Simulation summary

When the (10$\bar{1}$2) surface of hexagonal CuBaSb (P6$_3$/mmc) is calculated with PBE, the electron work function is 3.13 eV.
When Be-doped BP (10^18.25 cm⁻³) grown at 1100 °C with an anion share of 1 is calculated with our DFT code (r²SCAN), the log₁₀ of the hole density in cm⁻³ is 18.04, the acceptor energy level is 0.0727 eV, the log₁₀(compensating charge density/cm⁻³) is 14.1 and the supersaturation of the dopant is 0.0106 eV.
When BiTeI6 (R3) is calculated with rev-vdW-DF2, the formation enthalpy is -0.17 eV per atom.
We ran RPBE on the (11$\bar{2}$1) surface of hexagonal GaNiZr (P$\bar{6}$2m) and found that its RPBE adsorption energy of C is 1.73 eV.
When tetragonal Mn$_2$ThSi$_2$ (I4/mmm) is calculated with r2SCAN, the volume per atom is 17.6 Å³/atom. When it is measured, the volume is 16.97 Å³/atom (diffraction).
When monoclinic Bi$_2$TlO$_2$Cl$_5$ (C2/m) is calculated with HSE06+D3, the calculated E$_{gap}$ is 3.02 eV.
We ran r²SCAN+rVV10 on tetragonal Hg$_2$Rh$_2$Nb$_3$ (I4/mmm) and found that its volume per atom is 17.1 Å³/atom.
We ran optB86b-vdW on rhombohedral ZnPbF$_6$ (R$\bar{3}$) and found that its D$_{calc}$ is 5.82 g/cm³ and its ΔE vs. competing phases is -25 meV/atom.
When tetragonal CuLi$_4$Cl$_5$ (I4/m) is calculated with r²SCAN+rVV10, the D$_{calc}$ is 2.73 g/cm³, the ΔE vs. competing phases is 41 meV/atom and the cohesive energy E$_c$ is 3.50 eV per atom.
When Na-doped SnS (10^18.6 cm⁻³) grown at 500 °C with an anion share of 1 is calculated with VASP (PBEsol with hybrid band edges), the log₁₀ of the hole density in cm⁻³ is 19.32, the log₁₀(compensating charge density/cm⁻³) is 12.45 and the supersaturation of the dopant is -0.438 eV.
We ran r²SCAN+rVV10 on tetragonal ThGeTe (I4/mmm) and found that its formation enthalpy is -1.15 eV per atom.
We ran r2SCAN on rhombohedral GaYLa$_2$O$_6$ (R$\bar{3}$) and found that its D$_{calc}$ is 6.53 g/cm³ and its cohesive energy E$_c$ is 6.49 eV per atom.
When orthorhombic Ni$_3$Co$_5$Th$_8$Sr$_2$ (Pmm2) (spin polarization neglected) is calculated with r²SCAN+rVV10, the calculated E$_{gap}$ is 0.00 eV.
We ran r2SCAN on NaYSiSe4 (Ama2) and found that its formation enthalpy is -1.32 eV per atom.
When the (100) surface of ScF3 (Pm-3m) (another cut) is calculated with r²SCAN+rVV10 (remark: may be polar), the specific surface energy is 2.15 J/m^2.
We ran VASP (PBEsol with hybrid band edges) on CuGaSe$_2$ with Be impurities at 10^16 cm⁻³, obtained under growth conditions of T = 950 °C, anion share 1 and Cu share 0.83 and found that its log₁₀ of the hole density in cm⁻³ is 18.51, its log₁₀(compensating charge density/cm⁻³) is 20.69 and its supersaturation of the dopant is -1.25 eV.
We ran our DFT code (PBE) on the TiC metal gate on 1.8 nm HfO$_2$ over 0.7 nm SiO$_2$ (cap plane: 1 Si, oxygen plane: 2 N, contact plane: 4 Zr) and found that its gate-source threshold voltage is -0.178 V, its metal gate EWF is 4.03 eV and its ideal work of adhesion is 7.93 J/m^2.
When GaSb grown in a hydrogen ambient (10^−4 bar, 400 °C, anion share 0.5) with Zn at a doping level of 10^19.26 cm⁻³ and given a post-growth anneal at 350 °C is calculated with VASP (PBEsol) (remark: an upper limit), the log₁₀(compensating charge density/cm⁻³) is 12.
We ran G₀W₀@r²SCAN on CsAlS2 (C2/c) (start: r²SCAN) and found that its min. E$_g$^dir (G0W0, r2SCAN start) is 5.71 eV and its minimum direct gap minus fundamental gap from G0W0 on top of r2SCAN is 0.02 eV.
We ran r²SCAN+rVV10 on orthorhombic cesium metatitanate (Cmcm) and found that its electron DOS mass is 1.84 mₑ, its effective electron mass m$_n$* in the direction of lowest mass is 0.61 mₑ, its electron effective mass in the heaviest direction is 4.86 mₑ, its CB to CB+1 separation ΔE at the CBM k-point is 0.81 eV, its hole DOS mass is 6.33 mₑ and its effective hole mass m$_h$* along the direction of smallest mass is 6.73 mₑ.
We ran VASP (PBE+U) on the Ca impurity in Al$_6$Ga$_{30}$N$_{36}$ and found that its trap energy measured from the top of the valence band is 0.7997 eV, its hole capture barrier is 0.0577 eV, its log10 of the capture coefficient for holes is -5.93 cm³/s and its radiative electron trapping coefficient is 0.165 10⁻¹³ cm³/s.
When orthorhombic ScSeI (Pmmn) is calculated with HSE06, the calculated minimum direct band gap is 2.27 eV.
We ran r2SCAN on LaYF6 (P-6) and found that its D$_{calc}$ is 4.76 g/cm³, its ΔE vs. competing phases is 48 meV/atom and its cohesive energy E$_c$ is 6.11 eV per atom.
We ran r2SCAN on monoclinic potassium orthomolybdate (C2/m) and found that its D$_{calc}$ is 3.12 g/cm³ and its cohesive energy E$_c$ is 4.95 eV per atom. In the lab, it shows a density of 3.105 g/cm³ (monoclinic, X-ray powder diffraction).